Computed values

Formula  Space group  Case  Method  Result  measured
Ru4Gd2LuGe4  Immm  -  PBE+U  unit-cell parameter a 4.223 Å; unit-cell parameter b 6.919 Å; unit-cell edge length c 13.75 Å  -
Ho3Mn11C4  Cmmm  -  DFT-PBE  unit-cell parameter a 5.167 Å; unit-cell parameter b 8.876 Å; unit-cell edge length c 9.600 Å  -
TiFe2Ca3O8  P2_1  -  PBE+U  unit-cell parameter a 5.557 Å; unit-cell parameter b 5.520 Å; unit-cell edge length c 11.27 Å; lattice parameter β (conventional cell) 90.00 degrees  -
InBN2  R3m  -  DFT-PBEsol  unit-cell parameter a 3.050 Å; unit-cell edge length c 15.52 Å; theoretical density 6.125 g/cm^3; mean distance to the closest neighbouring atom 1.701 Å  -
In4GaAs2Sb3  Cm  +0.75% biaxial strain in the (100) plane  DFT-PBEsol  unit-cell parameter a 14.67 Å; unit-cell parameter b 4.478 Å; unit-cell edge length c 10.94 Å; theoretical density 5.586 g/cm^3; mean distance to the closest neighbouring atom 2.634 Å; shortest Sb nearest-neighbour distance 2.664 Å  -
L21 Co2VSi  -  -  DFT-PBE  unit-cell parameter a 5.683 Å; theoretical density 7.124 g/cm^3; mean distance to the closest neighbouring atom 2.461 Å  a = 5.657 Å (Heusler)
LaBO3  Pnma  at 1.5 GPa  DFT-PBEsol  unit-cell parameter a 5.754 Å; unit-cell parameter b 5.070 Å; unit-cell edge length c 8.194 Å; theoretical density 5.494 g/cm^3; mean distance to the closest neighbouring atom 1.583 Å; shortest B nearest-neighbour distance 1.372 Å  LaBO3 (Pnma): a = 5.874, b = 5.109, c = 8.258 Å (296 K, diffraction, on the paper's own axes); LaBO3 (high-temperature monoclinic, P21/m) at ambient pressure: density 5.12 g/cm³ (X-ray density)
Ni3PdGe4  Pm  -  DFT-PBE  unit-cell parameter a 5.505 Å; unit-cell parameter b 3.519 Å; unit-cell edge length c 5.980 Å; theoretical density 8.213 g/cm^3; mean distance to the closest neighbouring atom 2.395 Å; lattice parameter β (conventional cell) 90.24 degrees  -
Ga2AlPAs2  P3m1  -  DFT (r2SCAN)  unit-cell parameter a 3.961 Å; unit-cell edge length c 9.700 Å; theoretical density 4.375 g/cm^3; mean distance to the closest neighbouring atom 2.410 Å; shortest Ga nearest-neighbour distance 2.373 Å; first-shell Ga bond distance (max.) 2.447 Å  -
NiPdPtFe  Pmmm  biaxial ε∥ = +1%, (001) plane  DFT-PBE  unit-cell parameter a 3.710 Å; unit-cell parameter b 3.882 Å; unit-cell edge length c 3.825 Å; theoretical density 12.54 g/cm^3; mean distance to the closest neighbouring atom 2.664 Å; shortest Pd nearest-neighbour distance 2.664 Å  -
SnMgAs2  P3m1  -  DFT (r2SCAN)  unit-cell parameter a 4.279 Å; unit-cell edge length c 6.994 Å; theoretical density 4.384 g/cm^3; mean distance to the closest neighbouring atom 2.582 Å  -
B3 magnesium selenide  -  -  DFT-PBEsol  unit-cell parameter a 5.936 Å; theoretical density 3.280 g/cm^3; mean distance to the closest neighbouring atom 2.570 Å; min. NN distance for Mg 2.570 Å  MgSe (phase not stated): density 4.21 g/cm³
Co9LaGe4  I4/mcm  -  DFT-PBE  unit-cell parameter a 7.912 Å; unit-cell edge length c 11.85 Å  a = 7.983, c = 11.874 Å (polycrystal, 295 K, powder XRD)
cubic lutetium dihydride  -  -  DFT-PBEsol  unit-cell parameter a 4.963 Å; theoretical density 9.617 g/cm^3; mean distance to the closest neighbouring atom 2.149 Å  a = 5.036 Å (face-centred cubic (fluorite type), powder, X-ray diffraction refinement), density 9.22 g/cm³ (fluorite)
Ni2HoGe  Pnma  -  DFT-PBE  unit-cell parameter a 7.086 Å; unit-cell parameter b 6.501 Å; unit-cell edge length c 5.476 Å  -
Ta6NbC7  R-3m  at 12 GPa  DFT (r2SCAN)  unit-cell parameter a 3.126 Å; unit-cell edge length c 53.59 Å; theoretical density 13.87 g/cm^3; mean distance to the closest neighbouring atom 2.207 Å; shortest C nearest-neighbour distance 2.198 Å; first-shell C bond distance (max.) 2.221 Å  -
Hf2Ta3C5  R-3m  -2% biaxial strain in the (0001) plane  DFT-PBEsol  unit-cell parameter a 3.117 Å; unit-cell edge length c 39.55 Å; theoretical density 14.37 g/cm^3; mean distance to the closest neighbouring atom 2.219 Å; shortest Ta nearest-neighbour distance 2.208 Å; first-shell Ta bond distance (max.) 2.210 Å  -
BiSb3Se3Te3  R3m  under 6 GPa  r2SCAN+D3(BJ)  unit-cell parameter a 4.062 Å; unit-cell edge length c 56.50 Å; theoretical density 7.369 g/cm^3; mean distance to the closest neighbouring atom 2.898 Å; shortest Se nearest-neighbour distance 2.772 Å; first-shell Se bond distance (max.) 3.009 Å  -
MgCdZn2O4  Cm  +3% uniaxial strain along [010]  DFT-PBEsol  unit-cell parameter a 11.99 Å; unit-cell parameter b 3.426 Å; unit-cell edge length c 5.708 Å; theoretical density 5.311 g/cm^3; mean distance to the closest neighbouring atom 1.998 Å; shortest Zn nearest-neighbour distance 1.957 Å  -
WHfO5  Pmn2_1  biaxial ε∥ = +0.5%, (010) plane  DFT-PBEsol  unit-cell parameter a 3.854 Å; unit-cell parameter b 3.893 Å; unit-cell edge length c 13.28 Å; theoretical density 7.375 g/cm^3; mean distance to the closest neighbouring atom 1.896 Å; shortest Hf nearest-neighbour distance 1.964 Å  -
NiPtSi2  P4mm  -  DFT-PBEsol  unit-cell parameter a 3.266 Å; unit-cell edge length c 4.848 Å; theoretical density 9.953 g/cm^3; mean distance to the closest neighbouring atom 2.351 Å  -
LaSb5O12  R-3m  -  DFT-PBEsol  unit-cell parameter a 7.309 Å; unit-cell edge length c 16.46 Å; theoretical density 6.147 g/cm^3; mean distance to the closest neighbouring atom 2.027 Å; shortest O nearest-neighbour distance 1.990 Å; first-shell O bond distance (max.) 1.990 Å  a = 7.271, c = 16.467 Å (293 K, diffraction)
tetragonal zircon BiVO4  I41/amd  -1.2% biaxial strain in the (001) plane  DFT-PBE  unit-cell parameter a 7.305 Å; unit-cell edge length c 6.528 Å; theoretical density 6.176 g/cm^3; mean distance to the closest neighbouring atom 1.836 Å; shortest Bi nearest-neighbour distance 2.383 Å; first-shell Bi bond distance (max.) 2.537 Å  unstrained BiVO4 (dreyerite, I41/amd): density 6.25 g/cm³ (X-ray); unstrained BiVO4 (zircon, I41/amd): a = 7.3, c = 6.457 Å
TaZrSi4  F222  ε_[001] = +3%, uniaxial  DFT-PBEsol  unit-cell parameter a 4.892 Å; unit-cell parameter b 8.392 Å; unit-cell edge length c 9.034 Å; theoretical density 6.886 g/cm^3; mean distance to the closest neighbouring atom 2.631 Å; shortest Zr nearest-neighbour distance 2.685 Å  -
HfPtSi  Pnma  -3% uniaxial strain along [001]  DFT-PBEsol  unit-cell parameter a 6.593 Å; unit-cell parameter b 3.912 Å; unit-cell edge length c 7.286 Å; theoretical density 14.20 g/cm^3; mean distance to the closest neighbouring atom 2.513 Å; shortest Si nearest-neighbour distance 2.423 Å  HfPtSi (Pnma): a = 6.544, b = 3.88, c = 7.5 Å (X-ray diffraction, on the paper's own axes)
Nb3ZrHfCN4  Imm2  biaxial ε∥ = -2%, (001) plane  DFT-PBE  unit-cell parameter a 3.116 Å; unit-cell parameter b 4.374 Å; unit-cell edge length c 16.39 Å; theoretical density 9.164 g/cm^3; mean distance to the closest neighbouring atom 2.190 Å; shortest C nearest-neighbour distance 2.187 Å  -
MnNiAgO4  Imma  -  PBE+U  unit-cell parameter a 5.933 Å; unit-cell parameter b 6.307 Å; unit-cell edge length c 8.682 Å  -
NiBrI  R3m  -  rev-vdW-DF2  unit-cell parameter a 3.796 Å; unit-cell edge length c 18.35 Å; theoretical density 5.776 g/cm^3; mean distance to the closest neighbouring atom 2.618 Å  -
ordered W0.75Mo0.25Ge0.5Si1.5  C2/m  biaxial ε∥ = -2%, (100) plane  DFT (r2SCAN)  unit-cell parameter a 8.580 Å; unit-cell parameter b 3.175 Å; unit-cell edge length c 12.28 Å; theoretical density 9.946 g/cm^3; mean distance to the closest neighbouring atom 2.575 Å; shortest Si nearest-neighbour distance 2.558 Å  -
HfTi2CN2  P3m1  biaxial ε∥ = +2%, (0001) plane  DFT-PBE  unit-cell parameter a 3.178 Å; unit-cell edge length c 7.478 Å; theoretical density 7.979 g/cm^3; mean distance to the closest neighbouring atom 2.195 Å; shortest C nearest-neighbour distance 2.202 Å; first-shell C bond distance (max.) 2.253 Å  -
AlInAsN  Pmm2  biaxial ε∥ = -1.5%, (001) plane  DFT-PBE  unit-cell parameter a 3.246 Å; unit-cell parameter b 3.981 Å; unit-cell edge length c 5.728 Å; theoretical density 5.176 g/cm^3; mean distance to the closest neighbouring atom 2.134 Å; shortest Al nearest-neighbour distance 1.897 Å  -
BiSb3SeTe5  Cm  -  r2SCAN+D3(BJ)  unit-cell parameter a 7.386 Å; unit-cell parameter b 4.265 Å; unit-cell edge length c 20.64 Å; theoretical density 6.643 g/cm^3; mean distance to the closest neighbouring atom 3.021 Å; lattice parameter β (conventional cell) 96.86 degrees  -